{"compound": "trigonal SrAl2Si2", "space_group": "P-3m1, trigonal", "method": "rSCAN", "atomic volume [A^3/atom]": 22.5}
{"compound": "Ca2TiNbO6", "space_group": "P4/mmm", "method": "PBE", "atomic volume [A^3/atom]": 12.4}
{"compound": "tetragonal CdHgSTe", "space_group": "P4/mmm, tetragonal", "system": "external pressure of 3 GPa", "method": "PBEsol", "atomic volume [A^3/atom]": 22.9}
{"compound": "zinc-blende aluminum phosphide", "space_group": "F-43m, cubic", "method": "GFN1-xTB (tight binding)", "atomic volume [A^3/atom]": 21.5}
{"compound": "hexagonal tantalum arsenide", "space_group": "P-62m, hexagonal", "method": "PBE", "atomic volume [A^3/atom]": 20.3}
{"compound": "orthorhombic SnSi3Ge4", "space_group": "Amm2, orthorhombic", "method": "PET-OMAD-S (machine-learned potential)", "atomic volume [A^3/atom]": 22.9}
{"compound": "trigonal GeBi3SbTe7", "space_group": "P3m1, trigonal", "system": "-1.2% isotropic strain within the (0001) plane", "method": "rev-vdW-DF2", "atomic volume [A^3/atom]": 32.6}
{"compound": "alpha-Ga2O3", "space_group": "R-3c", "system": "+1.2% biaxial strain in the (0001) plane", "method": "r2SCAN", "atomic volume [A^3/atom]": 9.8, "experimental value": "unstrained Ga2O3 (C2/m): volume = 10.44 Å³/atom (273 K, diffraction)"}
{"compound": "Ga2AlAs2Sb", "space_group": "Imm2", "method": "LDA", "atomic volume [A^3/atom]": 24.1}
{"compound": "monoclinic Sn2Si4CGe5", "space_group": "Cm, monoclinic", "method": "PBE", "atomic volume [A^3/atom]": 22.0}
{"compound": "monoclinic In4AlAs2Sb3", "space_group": "Cm, monoclinic", "method": "PBEsol", "atomic volume [A^3/atom]": 30.8}
{"compound": "rhombohedral Mg2TiGeO6", "space_group": "R3, rhombohedral", "system": "uniaxial strain ∥ [0001]: -0.5%", "method": "rigid-ion Morse (force field)", "atomic volume [A^3/atom]": 10.2}
{"compound": "cubic CsPdIn", "space_group": "F-43m, cubic", "system": "external pressure of 1.5 GPa", "method": "MACE-MPA-0 (machine-learned potential)", "atomic volume [A^3/atom]": 31.2}
{"compound": "triclinic WMo3", "space_group": "P-1, triclinic", "method": "PBE", "atomic volume [A^3/atom]": 15.8}
{"compound": "W2S3Te", "space_group": "Imm2", "system": "+1.2% biaxial strain in the (010) plane", "method": "PBE+D3(BJ)", "atomic volume [A^3/atom]": 19.7}
{"compound": "rhombohedral ZnNiO2", "space_group": "R-3m, rhombohedral", "method": "CHGNet 0.3.0 (machine-learned potential)", "atomic volume [A^3/atom]": 9.8}
{"compound": "orthorhombic TiWSi4", "space_group": "F222, orthorhombic", "method": "PBEsol", "atomic volume [A^3/atom]": 13.6}
{"compound": "In2AlAs3", "space_group": "I-4m2", "method": "PBEsol", "atomic volume [A^3/atom]": 26.3}
{"compound": "cubic barium titanate", "space_group": "Pm-3m, cubic", "system": "uniaxial strain ∥ [111]: +2%", "method": "PBEsol", "atomic volume [A^3/atom]": 12.7, "experimental value": "unstrained BaTiO3 (Pm-3m): volume = 12.87 Å³/atom (diffraction)"}
{"compound": "tetragonal strontium magnesium tungstate", "space_group": "I4/m, tetragonal", "method": "revPBE+SOC", "atomic volume [A^3/atom]": 13.0}
{"compound": "Fe4CdB4Pb", "space_group": "Cmmm", "system": "at 16 GPa", "method": "PET-OMat-S (machine-learned potential)", "atomic volume [A^3/atom]": 10.1}
{"compound": "orthorhombic CuZnAlP2", "space_group": "Pmmm, orthorhombic", "method": "PBE", "atomic volume [A^3/atom]": 18.2}
{"compound": "monoclinic Al12Sb3PAs8", "space_group": "Cm, monoclinic", "system": "+1% isotropic strain within the (001) plane", "method": "PBE", "atomic volume [A^3/atom]": 25.1}
{"compound": "hexagonal AgSn2", "space_group": "P6/mmm, hexagonal", "system": "external pressure of 4 GPa", "method": "PBE", "atomic volume [A^3/atom]": 23.3}